DFT results

* monoclinic CrCl3: B3LYP (remark: it relaxed far from the starting structure) cell length a 6.132 Å, b 10.621 Å, unit-cell parameter c 9.874 Å, beta 102.10 deg; vs experimental value: a = 5.967, b = 10.332, c = 6.131 Å (single crystal, 293 K, single-crystal X-ray diffraction, on the paper's own axes)
* vacancy-ordered double perovskite Cs2TeI6: PBE cell length a 12.093 Å; vs experimental value: a = 11.589 Å (10 K, time-of-flight neutron powder diffraction)
* inverse spinel Ga2CoO4 (Imma, No. 74), on the r2SCAN+U structure: B3LYP calculated smallest direct gap 2.87 eV
* CrNaSi2O6 (C2/c, No. 15): BEEF-vdW enthalpy of formation -2.49 eV per atom
* beta-AlCo: LDA orientation-averaged shear modulus G 134 GPa, isotropic modulus of elasticity E 332 GPa, isotropic Poisson's ratio 0.235, C11 349 GPa, C12 139 GPa, C13 139 GPa; vs experimental value: Young's modulus = 300 GPa (B2, 250 K)
* B3 BeTe: MS2 cell length a 5.623 Å; vs experimental value: a = 5.61 Å (sphalerite)
* WK2O4 (C2/m, No. 12): r2SCANh enthalpy of formation -2.35 eV per atom; vs experimental value: formation enthalpy = -1582 kJ/mol (298.15 K, assessed thermochemical value)
* scheelite WSrO4, on the r2SCAN structure: diffusion Monte Carlo energy required to separate the solid into free neutral atoms 6.30 eV per atom